Computed values

trigonal Pt2Se3Te (P3m1), +2% axial strain in the [1-100] direction by r²SCAN+D3(BJ) → mean ε_trans -0.923 %
NiAs-type BaO (P63/mmc) by DD-RSH-CAM → computed VBM–CBM gap 4.8 eV; vs experiment: BaO (phase not stated): band gap = 3.8 eV (123 to 303 K)
trigonal RhPt2Ge2 (P-3m1) by r²SCAN+SOC → volume 17 Å3/atom
tetragonal ReAlPb (I4mm) by SOGGA → bulk modulus K 150 GPa
rhombohedral Mg2Cu3S4Te (R3m) by GGA-PBEsol → density of electronic states g(E) within roughly 0.2 eV on either side of the Fermi level 0.616 states/eV per atom
CsCl-type VFe by BLYP (remark: doubtful) → heat of formation -0.1 eV atom⁻¹
trigonal CdHg2SeTe2 (P3m1) by Stillinger-Weber (force field) → lowest optical-branch frequency at the BZ center (negative for an imaginary mode) 36.66 1/cm
cubic IrGe (P2_13) by r²SCAN → mass density 15.12 g/cc, mean nearest-neighbour distance 2.550 Å, a-axis lattice constant 4.882 Å, mean distance d_avg of the 13 nearest atoms from the Ir site 2.813 Å
CaZrP2O8 (C2/m) by LDA (remark: doubtful: it includes the strain energy of another functional's geometry) → heat of formation -3.1 eV atom⁻¹
cubic HgTe (mercury telluride) (F-43m), -1.5% equibiaxial strain in (001) by Stillinger-Weber (force field) → volume 33 Å3/atom; vs experiment: unstrained HgTe (F-43m): volume = 33.50 Å³/atom (diffraction)
Zr6Ni2ON (C2/m) by GGA-PBEsol → density of electronic states g(E) within roughly 0.4 eV on either side of the Fermi level 0.617 states/eV per atom, modulus of rigidity (Hill average) 81.65 GPa, Young's modulus E in the Hill approximation 210.7 GPa, maximum zone-centre phonon frequency ω_max of the modelled cell 513.4 1/cm, ΔE_mix vs. Cmcm Zr3NiO and Cmcm Zr3NiN -5.128 meV/atom, Poisson's ratio (Voigt–Reuss–Hill average) 0.290
monoclinic Cs2Be2Br5Cl (Cm) by GGA-PBEsol → volume 32 Å3/atom
monoclinic IBr (iodine monobromide) (P2_1/c) by MACE-MPA-0+D3(BJ) (machine-learned potential) → lowest optical-branch frequency at the BZ center (negative for an imaginary mode) 15.89 1/cm
tetragonal ZnZr2Ti (P4/mmm) by OFR2 → volume 19 Å3/atom
Ti2Ni2Si (Immm) by r²SCAN+rVV10 → density of electronic states g(E) within roughly 0.2 eV on either side of the Fermi level 0.854 states/eV per atom
tetragonal SrPdSi3 (I4mm) by HSE (remark: without LO-TO splitting) → top zone-centre optical mode 366 1/cm